First-principles data

Crystal & Space group & Case & Functional & Remark & Result & measured \\
\hline
HfVS4 & C2/m & spins alternating (010) planes & PBE+D3(BJ) & - & net spin moment 0.0 Bohr magnetons per atom & - \\
K$_3$Cd$_2$Cl$_7$ & I4/mmm, #139 & -1.5% (100) biaxial strain & PBE & - & computed minimum direct band gap 2.885 eV & - \\
Cu2CoAl & P-3m1 & +1.5% uniaxial strain along [0001] & PBE & - & unit cell dimension a 2.622 Å; lattice parameter c 8.497 Å; D$_{calc}$ 6.992 g cm⁻³; avg. NN distance r$_{NN}$ 2.594 Å; shortest Co–X distance (X in the first shell) 2.584 Å; longest Co–neighbour distance in the first coordination sphere 2.622 Å & - \\
AlB5N6 & Cm & +1.6% biaxial strain in the (001) plane & GFN1-xTB (tight binding) & - & cell volume per atom 7 A^3/atom & - \\
CoAgAl2 & P4/mmm & spins ferromagnetic & PBEsol & - & unit cell dimension a 2.858 Å; lattice parameter c 6.696 Å; D$_{calc}$ 6.702 g cm⁻³; avg. NN distance r$_{NN}$ 2.544 Å & - \\
Sn$_8$Ge$_7$C & F$\bar{4}$3m, #216 & - & PBEsol & - & heat of formation 0.2 eV per atom & - \\
Cd & Fm-3m & - & PET-MAD-S 1.6 (machine-learned potential) & - & cell volume per atom 21 A^3/atom & Cd (P63/mmc): volume 21.59 Å³/atom (diffraction) \\
La$_2$NiSiO$_6$ & P4/mmm, #123 & 6 GPa & rev-vdW-DF2 & - & net spin moment 0.1 Bohr magnetons per atom & - \\
zinc-blende AlAs & - & uniaxially strained by -0.75% along [111] & MACE-MPA-0 (machine-learned potential) & without LO-TO splitting & top zone-centre optical mode 333 1/cm & unstrained AlAs (zinc blende, F-43m): highest zone-centre phonon 363 cm⁻¹ (Raman) \\
ZnGa$_6$SiN$_8$ & Pm, #6 & 12 GPa & GFN1-xTB (tight binding) & - & cell volume per atom 12 A^3/atom & - \\
rutile-type SiO$_2$ & - & uniaxially strained by -2.4% along [110] & BKS (force field) & - & cell volume per atom 8 A^3/atom & unstrained SiO2 (P42/mnm): volume 7.76 Å³/atom (diffraction) \\
ZrTi5 & P-6m2 & +1% uniaxial strain along [11-20] & PBEsol & - & lattice parameter c 14.09 Å; D$_{calc}$ 5.161 g cm⁻³; avg. NN distance r$_{NN}$ 2.832 Å; shortest Ti–X distance (X in the first shell) 2.803 Å; longest Ti–neighbour distance in the first coordination sphere 3.075 Å; ⟨ε$_⊥$⟩ -0.320 % & - \\
ordered Ga$_{0.25}$Al$_{0.75}$N & Cm, #8 & - & SCAN & - & cell volume per atom 11 A^3/atom & - \\
Pb$_2$HfTiO$_6$ & R3m, #160 & - & PBEsol & - & directional harmonic mean hole mass ⟨1/m$_h$*⟩⁻¹ 0.477 m₀; total-energy difference E − E_P4/mmm -12.44 meV atom⁻¹ & - \\
TiSnS$_4$ & Cmmm, #65 & - & PBEsol & - & heat of formation -0.7 eV per atom & - \\
ZrVN$_2$ & P4/mmm, #123 & - & PBEsol & without LO-TO splitting & top zone-centre optical mode 585 1/cm & - \\
LiNaO & P4/nmm, #129 & -2.4% (001) biaxial strain & PBE+D3(BJ) & - & strain energy per atom 4.951 meV atom⁻¹; mean in-plane stress σ$_∥$ (positive = tensile) -3.500 GPa & - \\
ordered Sn$_{0.125}$Si$_{0.375}$Ge$_{0.5}$ & Pmm2, #25 & -1.5% (001) biaxial strain & PBEsol & - & cell volume per atom 22 A^3/atom & - \\
K2As4S7 & C2/c & - & MS2 & - & directional harmonic mean hole mass ⟨1/m$_h$*⟩⁻¹ 1.665 m₀ & - \\
Ba$_3$GeO$_5$ & I4/mcm, #140 & +1.5% (001) biaxial strain & rigid-ion Morse (force field) & - & cell volume per atom 18 A^3/atom & - \\
BeCd2ZnSe4 & Pm & - & PBE & - & effective mass of electrons 0.11 m₀ & - \\
CaH$_2$O$_2$ & - & ultrathin sheet, in-plane strain: -1.5%, biaxial & r2SCAN & - & computed minimum direct band gap 4.459 eV & - \\
TiSiO4 & P321 & - & PBE & - & heat of formation -2.8 eV per atom & - \\
CoCuRh4O8 & F-43m & -2.25% uniaxial strain along [001] & PBEsol & doubtful & DOS within ~0.4 eV of E$_F$ 0.435 states/eV per atom; spin polarisation near the Fermi level -27.52 % & - \\
pyrite-type MgO$_2$ & - & -0.5% (110) biaxial strain & HSE06@PBE & - & computed VBM–CBM gap 6.6 eV & MgO2 (Pa-3): optical gap 4.41 eV (nanostructure, UV-Vis absorption) \\
NaCaLaCl$_6$ & P312, #149 & - & PET-MAD-S 1.6 (machine-learned potential) & - & elastic tensor component C$_{44}$ 17.58 GPa & - \\
Ba$_3$SrTa$_2$O$_9$ & P$\bar{3}$m1, #164 & -1.6% (11$\bar{2}$0) biaxial strain & HSEsol & - & computed minimum direct band gap 4.990 eV & - \\
BiO$_2$ & P4$_2$/mnm, #136 & uniaxially strained by +1.2% along [001] & PET-OMat-S (machine-learned potential) & - & cell volume per atom 16 A^3/atom & unstrained BiO2 (P21/m): volume 23.80 Å³/atom (298 K, diffraction) \\
Hf3TiO8 & P-4m2 & at 8 GPa & PBE & - & volumetric change -4.220 % & - \\
VMoS4 & C2/m & - & LDA (VWN) & - & DOS within ~0.2 eV of E$_F$ 0.552 states/eV per atom & - \\
GeSb$_2$SeTe$_3$ & - & ultrathin sheet & PBE & - & unit cell dimension a 4.208 Å; avg. NN distance r$_{NN}$ 2.955 Å; out-of-plane distance between the outermost atoms 10.90 Å & - \\
Pb$_2$HfZrO$_6$ & I4mm, #107 & - & HSE06@PBE & - & computed minimum direct band gap 3.686 eV & - \\